Calculated properties

When cubic H$_2$Lu is calculated with PBEsol, the phonon-limited resistivity at 300 K is 11.8 μΩ cm. In experiments on it, the resistivity is 9.3 μΩ cm (cubic fluorite, 295 K, four-probe resistivity).
We ran PBEsol on Al and found that its phonon-limited resistivity at 300 K is 2.3 μΩ cm. When it is measured, the resistivity is 2.8 μΩ cm (bulk).
We ran PBEsol on B2 TiRu (Pm-3m) (+1% biaxial strain in the (001) plane) and found that its phonon-limited resistivity at 300 K is 5.5 μΩ cm.
When CN$_2$NbZr$_2$ (P3m1, #156) is calculated with PBEsol, the phonon-limited resistivity at 300 K is 25.4 μΩ cm.